{"formula": "Al4Te3SeAt4", "sg": "P1, No. 1", "case": "at 0.5 gigapascals", "xc": "HSE06+D3", "remark": "without LO-TO splitting", "maximum zone-center phonon frequency (no LO-TO splitting) [cm⁻¹]": 400}
{"formula": "Al7PSb6", "sg": "I-4m2, No. 119", "xc": "HSEsol", "calculated lowest direct bandgap [eV]": 1.425}
{"formula": "zinc-blende GaSb", "sg": "F-43m", "case": "+3% biaxial strain in the (110) plane, other dimensions held", "lab value": "unstrained GaSb (zinc-blende, F-43m): band gap 0.68 eV (direct)", "xc": "r2SCAN+D4", "calculated VBM–CBM gap [eV]": 0.00}
{"formula": "Pt4S5Te3", "sg": "P3m1", "xc": "rVV10", "V/N [Å^3/atom]": 22.7}
{"formula": "Lu2Sc2N2O3", "sg": "Cm", "xc": "r2SCAN+D3(BJ)-ATM", "electron effective mass m* [m_0]": 1.01}
{"formula": "SnAgIn", "sg": "P4/nmm, No. 129", "xc": "N12", "ΔEf [eV/atom]": -0.04}
{"formula": "InGa4PAs4", "sg": "R3m, No. 160", "case": "at 3 gigapascals", "xc": "PET-OMat-S+D3(BJ) (machine-learned potential)", "wavenumber of the lowest-lying optical phonon at the Brillouin zone centre (negative if imaginary) [cm⁻¹]": 29.31}
{"formula": "ZrNbN2", "sg": "Pmmn", "xc": "HSE", "calculated VBM–CBM gap [eV]": 0.00}
{"formula": "LuCoIrGe2", "sg": "I-4m2, No. 119", "xc": "HSE", "c33 [GPa]": 277.5, "c44 [GPa]": 84.90, "Poisson's ratio (Hill)": 0.272, "polycrystalline longitudinal sound velocity [km s⁻¹]": 4.830, "transverse acoustic velocity vT in polycrystalline form [km s⁻¹]": 2.704, "Debye temperature derived from elastic moduli [K]": 353.9}
{"formula": "Ti2VBi", "sg": "P4/mmm, No. 123", "xc": "RPA@r2SCAN", "ΔEf [eV/atom]": -0.10}
{"formula": "RhAl5", "sg": "I4/mcm, No. 140", "xc": "r²SCAN", "N(E) within ~0.4 eV of EF [states/eV per atom]": 0.289}
{"formula": "TaMo2", "sg": "P4/nmm", "xc": "LAK", "remark": "doubtful: it includes the strain energy of another functional's geometry", "ΔEf [eV/atom]": -0.09}
{"formula": "beryllium sulphide (BeS)", "sg": "P42/mnm, No. 136", "lab value": "BeS (F-43m): band gap 5.5 eV", "xc": "LMBJ", "calculated VBM–CBM gap [eV]": 4.50}
{"formula": "MgZnO2", "sg": "P-3m1, No. 164", "case": "at 10 gigapascals", "xc": "r²SCAN", "V/N [Å^3/atom]": 9.0}
{"formula": "Ti3S5Se", "sg": "Cm", "xc": "r²SCAN", "N(E) within ~0.2 eV of EF [states/eV per atom]": 0.096}
{"formula": "SrMgCo2Si2", "sg": "P-3m1, No. 164", "xc": "r2SCAN+SOC", "net spin moment [μ_B/atom]": 0.18}
{"formula": "Li3Ti3Ir3SnSi2", "sg": "Imm2, No. 44", "case": "+2.25% equibiaxial strain in (100), other strain components zero", "xc": "HLE17", "calculated VBM–CBM gap [eV]": 0.99}
{"formula": "Sr3SiO", "sg": "Imma", "lab value": "Sr3SiO (Pnma): volume 25.54 Å³/atom (diffraction)", "xc": "HISS", "V/N [Å^3/atom]": 25.3}
{"formula": "Na3Ag2AuC6", "sg": "C2/m, No. 12", "xc": "GGA-PBEsol", "polycrystalline longitudinal sound velocity [km s⁻¹]": 4.177, "transverse acoustic velocity vT in polycrystalline form [km s⁻¹]": 2.280, "Debye temperature derived from elastic moduli [K]": 288.6}
{"formula": "ScVB4", "sg": "Immm, No. 71", "xc": "GGA-PBEsol", "ΔEf [eV/atom]": -0.86}
{"formula": "MgZn3Se4", "sg": "Pm, No. 6", "xc": "GGA-PBEsol", "ε(0)": 9.4}
{"formula": "MoGe", "sg": "Pm-3m, No. 221", "xc": "GGA-PBEsol", "remark": "doubtful", "average electron speed at the Fermi level [10⁵ m/s]": 4.034}
{"formula": "YCo2BSi", "sg": "I4mm", "xc": "SevenNet-l3i5 (machine-learned potential)", "ΔEf [eV/atom]": -0.67}
{"formula": "TaRuNiCu", "sg": "Pmmm", "case": "-1.6% biaxial strain in the (001) plane", "xc": "r²SCAN", "unit-cell parameter a [angstrom]": 3.445, "b lattice parameter [angstrom]": 3.728, "c-axis length [angstrom]": 4.035, "ρ_calc [g/cm^3]": 12.95, "mean nearest-neighbour distance [angstrom]": 2.538, "smallest first-neighbour distance of copper [angstrom]": 2.538}